{"formula": "K2CaBr4", "sg": "C2/m", "xc": "r2SCAN+D3(BJ)-ATM", "hole mass (harmonic mean over directions) [m_e]": 1.302}
{"formula": "trigonal V8Ga2C3N3", "sg": "P-3m1, trigonal", "case": "Fe substituting for Ga (Fe(Ga)), with 16.7% iron", "xc": "GGA-PBEsol", "density of states within about 0.4 eV of the Fermi level [states/eV per atom]": 0.592, "spin polarisation near the Fermi level [%]": -4.44, "net spin moment of the cell [μB]": 2.4, "largest spin moment on one atom [μB]": 2.518}
{"formula": "cubic CdTe", "case": "Pb substituting for Cd (PbCd), substitution level 1/16", "measured": "undoped CdTe (F-43m): band gap 1.44 eV", "xc": "r²SCAN", "calculated widest gap near the Fermi level [eV]": 0.990, "calculated gap between filled and empty levels [eV]": 0.990}
{"formula": "monoclinic ZrTi2SnSe8", "sg": "C2/m, monoclinic", "case": "isolated sheet, number of layers: 1", "xc": "HSE06+D3(BJ)", "remark": "doubtful: it includes the strain energy of another functional's geometry", "formation energy [eV/atom]": -0.91}
{"formula": "monoclinic Sc4Ni6SnGe3", "sg": "Pm, monoclinic", "xc": "GGA-PBEsol", "volume [Å³/atom]": 15.0}
{"formula": "HfZrTiS3Se3", "sg": "R3", "xc": "HSE06+D3", "volume [Å³/atom]": 23.1}
{"formula": "tetragonal SrCa2Pd2", "sg": "P4/mbm, tetragonal", "xc": "TM", "calculated band gap [eV]": 0.00}
{"formula": "triclinic Zr2TaMoC4", "sg": "P1, triclinic", "case": "Sc substituting for Ta (ScTa), substitution level 1/4", "xc": "r2SCAN+SOC", "remark": "doubtful: it includes the strain energy of another functional's geometry", "substitution energy [eV]": -0.50}
{"formula": "AgCu5P", "sg": "P4/mmm", "xc": "r2SCAN+SOC", "density of states within about 0.4 eV of the Fermi level [states/eV per atom]": 0.327}
{"formula": "orthorhombic IrCuB", "sg": "Fdd2, orthorhombic", "case": "neutral Cu-site vacancy (VCu), 24-atom cell, chemical potentials of the pure elements", "xc": "r²SCAN", "remark": "doubtful: it includes the strain energy of another functional's geometry", "formation energy [eV]": 0.68}
{"formula": "Ca4Mg5Sc", "sg": "P4/mmm", "case": "(110) surface, 10.7 Å film", "xc": "DFT-LDA", "work function [eV]": 2.24}
{"formula": "Ni5Ge", "case": "film, in (100) orientation,, thickness ≈ 11 Å, Co substituted for the outermost Ni", "xc": "HISS", "calculated band gap [eV]": 0.00}
{"formula": "LaPt4CuGa2", "sg": "R-3m", "case": "(11-20) surface, 6.4 Å film", "xc": "HSE", "remark": "doubtful: it includes the strain energy of another functional's geometry", "surface energy [J/m2]": 1.32}
{"formula": "Y3Zn4Al7", "sg": "C2/m", "case": "Ga substituting for Zn (9-fold site), 1 in 12", "xc": "HSE", "density of states within about 0.4 eV of the Fermi level [states/eV per atom]": 0.295}
{"formula": "MgPd2Cu", "sg": "C2/m", "case": "Li substituting for Cu, 1 in 8", "xc": "SevenNet-0 (machine-learned potential)", "remark": "doubtful: it relaxed to a cell whose proportions differ from the given one's by over 8%", "substitution energy [eV]": -0.71}
{"formula": "tetragonal Sn2Si5C", "sg": "I-4, tetragonal", "xc": "PET-MAD-S 1.6 (machine-learned potential)", "formation energy [eV/atom]": 0.23}
{"formula": "rhombohedral Ca2Rh3As", "sg": "R-3m, rhombohedral", "case": "Ni substituting for Rh (NiRh), substitution level 1/12", "xc": "HSE", "density of states within about 0.4 eV of the Fermi level [states/eV per atom]": 0.363}
{"formula": "tetragonal Sc4AsS3", "sg": "I4/mmm, tetragonal", "case": "neutral Sc-site vacancy (VSc) (next to 1 As and 5 S), cell size N_atoms = 32", "xc": "r2SCAN+rVV10", "density of states within about 0.4 eV of the Fermi level [states/eV per atom]": 0.407}
{"formula": "tetragonal Fr2PoCl4Br2", "sg": "I4/mmm, tetragonal", "xc": "GGA-PBEsol", "bulk modulus [GPa]": 11}
{"formula": "hexagonal Mg2Cu3P", "sg": "P6_3/mmc, hexagonal", "case": "Au substituting for Mg (AuMg), substitution level 1/12", "xc": "r2SCAN-L", "density of states within about 0.4 eV of the Fermi level [states/eV per atom]": 0.215}
{"formula": "X1-Lu2SiO5", "case": "Ga substituting for Si (GaSi), substitution level 1/4", "measured": "undoped Lu2SiO5 (C2/c): optical gap 6.6 eV (8 K)", "xc": "CAM-B3LYP", "remark": "doubtful", "calculated widest gap near the Fermi level [eV]": 5.223}
{"formula": "orthorhombic MnGa2SbO8", "sg": "Cmmm, orthorhombic", "case": "neutral Ga-site vacancy (VGa), cell size N_atoms = 24", "xc": "r2SCAN+rVV10", "density of states within about 0.4 eV of the Fermi level [states/eV per atom]": 0.390, "spin polarisation near the Fermi level [%]": 86.66, "net spin moment of the cell [μB]": 1, "largest spin moment on one atom [μB]": 2.087}
{"formula": "α-FeSi2", "case": "(001)-oriented surface, 10.2-Å-thick slab", "xc": "DFT-LDA", "density of states within about 0.2 eV of the Fermi level [states/eV per atom]": 0.511}
{"formula": "tetragonal Sc5SbTe4", "sg": "I4/m, tetragonal", "case": "(100)-oriented surface, 9.2-Å-thick slab", "xc": "GGA-PBEsol", "surface energy [J/m2]": 0.66}
{"formula": "rhombohedral GeSe", "sg": "R-3m, rhombohedral", "case": "isolated sheet, 2-layer stack", "measured": "GeSe (orthorhombic (GeS-type, Pnma)): ionisation energy 5.47 eV (photoemission)", "xc": "rVV10", "ionization potential [eV]": 5.06}
{"formula": "tetragonal Na2BaSiSe4", "sg": "I-42m, tetragonal", "xc": "HSE12s", "calculated band gap [eV]": 3.16}
{"formula": "Li6FeCl8 Suzuki phase", "xc": "GGA-PBEsol", "spin polarisation near the Fermi level [%]": -100, "largest spin moment on one atom [μB]": 3.475}
{"formula": "orthorhombic Pt5Al", "sg": "Cmmm, orthorhombic", "case": "Co substituting for Pt (CoPt) (site 1 of 3), substitution level 1/30", "xc": "HISS", "density of states within about 0.4 eV of the Fermi level [states/eV per atom]": 0.395, "spin polarisation near the Fermi level [%]": -1.42, "net spin moment of the cell [μB]": 8.411, "largest spin moment on one atom [μB]": 2.489}
{"formula": "triclinic La4Pd2Ag5", "sg": "P-1, triclinic", "xc": "r²SCAN", "density of states within about 0.4 eV of the Fermi level [states/eV per atom]": 0.661}
{"formula": "trigonal Zr2TaNbTe8", "sg": "P-3m1, trigonal", "case": "Bi substituting for Te (BiTe) (site 1 of 4), substitution level 1/24", "xc": "r2SCAN+D3(BJ)", "lattice constant a [Å]": 3.834, "lattice constant c [Å]": 26.94, "mean distance from the doped site to its 3 nearest neighbours [Å]": 2.924, "change in volume per atom [%]": -0.458}
{"formula": "monoclinic TaSn3S8", "sg": "C2/m, monoclinic", "xc": "rVV10", "formation energy [eV/atom]": -0.64}
{"formula": "hexagonal KZnSb", "sg": "P6_3/mmc, hexagonal", "case": "(11-20)-oriented surface, 6.7-Å-thick slab", "xc": "GGA-PBEsol", "electron affinity [eV]": 3.14}